DFT results

Y3ScTi4O14 (C2/c)
functional: r2SCAN
magnetic moment: 0.00 μB per atom

tetragonal In26Zr (I4/mmm), (103) surface plane
functional: PBEsol
surface formation energy: 0.49 J m⁻²

CsBa2Sr2Ca2H5S4 (I4/mmm)
functional: PBEsol ΔSCF, scaled to measurement
predicted lowest Ce³⁺ 4f → 5d excitation energy: 2.26 eV

CeHf2O6 (Pbcn), (010) surface
functional: r2SCAN
surface formation energy: 1.37 J m⁻²

orthorhombic Zn2CuSi4BN8 (Pmn2_1)
functional: HSE06
magnetic moment: 0.00 μB per atom

hexagonal ZnS
functional: r2SCAN+rVV10
volume: 19.4 Å3/atom
observed: volume = 19.81 Å³/atom (diffraction)

tetragonal LaSbTe (P4/nmm)
functional: LDA
K0: 65 GPa

rhombohedral ScBiO3 (R3c)
functional: r2SCAN
r2SCAN-calculated ε_inf: 5.43

orthorhombic IrRu7B16 (Pmm2)
functional: r2SCAN
calculated bandgap energy: 0.00 eV

orthorhombic Ga2AuCo3 (Pmma)
functional: r2SCAN
elastic shear modulus: 51 GPa
Young's modulus E: 139 GPa

Li2SrSiO4 (Ama2)
functional: HSE06
calculated minimum direct band gap: 6.70 eV
ρ_calc: 3.59 g/cm³
decomposition energy ΔEd (compound minus competing phases): 44 meV/atom

orthorhombic Al7As3P2S3 (Pmc2_1)
functional: HSE06
calculated minimum direct band gap: 2.98 eV
calculated band gap including spin-orbit coupling: 2.75 eV

monoclinic Mn7NiO16 (P2/m), (201) surface plane, on: cation
functional: r2SCAN
remark: with the H2O split
Ead of H2O on a metal(loid) cation: -1.65 eV
cation-site adsorption energy of H2O relative to that of NH3: 0.32 eV

cubic Na6O9S2 (Fm-3m)
functional: r2SCAN
magnetic moment: 0.00 μB per atom

triclinic Zr15Hf4ScLiO39 (P1), (010) surface plane
functional: r2SCAN
remark: may be polar
surface formation energy: 1.31 J m⁻²

cubic CdLi6Te4 (Fd-3m)
functional: r2SCAN+rVV10
magnetic moment: 0.00 μB per atom

orthorhombic HfGd2Na2Si3O12 (Ibca)
functional: r2SCAN
remark: the magnetic order is undecided
magnetic moment: 0.00 μB per atom

cubic MoK3F6 (Ia-3), (100) surface plane
functional: r2SCAN
surface formation energy: 0.42 J m⁻²

orthorhombic Nb3Ag2AsS6 (Amm2)
functional: r2SCAN
magnetic moment: 0.00 μB per atom

hexagonal ScOI (P6cc), Cr_Sc
functional: r2SCAN+rVV10, against HSE06's band edges
remark: relaxed again to an a axis 7% shorter than its try's
donor ionization energy ΔED from the conduction band edge: 3.56 eV
acceptor energy level EA measured from the top of the valence band: 2.36 eV
ionization energy of the deepest defect level, measured from the nearer band edge: 1.70 eV

CuAlTeS (Pmc21)
functional: r2SCAN
elastic shear modulus: 31 GPa
Young's modulus E: 81 GPa

cubic MoMgBa2O6 (Fm-3m), (110) surface plane
functional: r2SCAN+rVV10
surface formation energy: 1.31 J m⁻²

monoclinic Al4NiCoLaCa (P2_1/m), (001) surface plane
functional: RPBE
remark: on (001), next to Al, Ca and La
dissociative adsorption barrier of gas-phase N2 (RPBE): 0.42 eV
dissociation barrier of adsorbed N2 (RPBE): 0.94 eV
RPBE transition-state energy for N2 dissociation: 0.42 eV
RPBE dissociative adsorption energy of N2 (adjacent fragments): -0.98 eV

YOCl (R-3m)
functional: an estimate of Ce³⁺'s light (r2SCAN+U ΔSCF and a learned potential's force constants)
estimated ΔE_Stokes(Ce³⁺): 0.34 eV
estimated PL linewidth of each Ce(III) doublet component at T = 300 K: 238 meV